First-principles data

| formula | symmetry | observed | method | result |
|---|---|---|---|---|
| ZnInON | Pmn21, no. 31 | - | DFT-r2SCAN | net moment 0.00 μB/atom |
| NiCr2O4 | Imma, no. 74 | NiCr2O4 (spinel): saturation moment per atom 0.043 μB (4.2 K, at 7.4 kG) | DFT-r2SCAN | net moment 0.14 μB/atom |
| AuSiAs | Cc, no. 9 | - | r2SCAN+rVV10 | calculated band gap 0.54 eV |
| KBiF4 | P21, no. 4 | - | DFT-HSE06 | calculated least direct gap 6.64 eV |
| Pb3O2S | I4/mmm | - | DFT-r2SCAN | energy of formation -0.94 eV/atom |
| Dy2GeI2 | P-3m1, no. 164 | - | r2SCAN+rVV10 | energy of formation -1.44 eV/atom |
| MnSeO3 | Pnma | ordered moment 4.64 μB (for Mn, 2.6 K, neutron powder diffraction) | r2SCAN+U+rVV10 | largest atomic moment 4.25 μB; magnetisation 0.00 T; lead of parallel spins over the best other order -16 meV per magnetic atom |
| MnFeOF3 | P-1 | - | r2SCAN+U | density 4.62 g/cm³; energy above competing phases 124 meV/atom |